With DD-r²SCANH with spin-orbit coupling, we obtain for BaGe7P10 in No. 1 a calculated band gap of 1.3 eV. With DD-r²SCANH with spin-orbit coupling, we obtain for Ag2CdSiTe4 in No. 121 a calculated band gap of 1.0 eV. Calculations on (As3S4)(AsF6) in Pbcm with hybrid DFT (HSE06) yield a calculated band gap of 3.2 eV. Calculations on TlAl31Ge16Te16 in No. 3 with HSEsol yield a calculated band gap of 1.5 eV. With r²SCAN+rVV10, we obtain for FeOCl-type TiNI a calculated band gap of 0.1 eV. With hybrid DFT (HSE06), we obtain for CdBe2Se3 in Fdd2 a calculated band gap of 3.4 eV. Calculations on La2MgNiO6 in R-3 with hybrid DFT (HSE06) yield a calculated band gap of 2.8 eV. With DFT (r2SCAN), we obtain for Y2PdIn in No. 225 a calculated band gap of 0.0 eV. Calculations on scheelite-type CaMoO4 with evGW0 yield a calculated band gap of 6.3 eV. When CaMoO4 (I41/a) is measured, the band gap is 4.5 eV (tetragonal scheelite, single crystal, optical absorption). With DFT (r2SCAN), we obtain for YAlSe3 in No. 14 a calculated band gap of 2.1 eV. With hybrid DFT (HSE06), we obtain for BiSe2 in No. 12 a calculated band gap of 1.3 eV. With r²SCAN+rVV10, we obtain for LaSn5 in No. 51 a calculated band gap of 0.0 eV.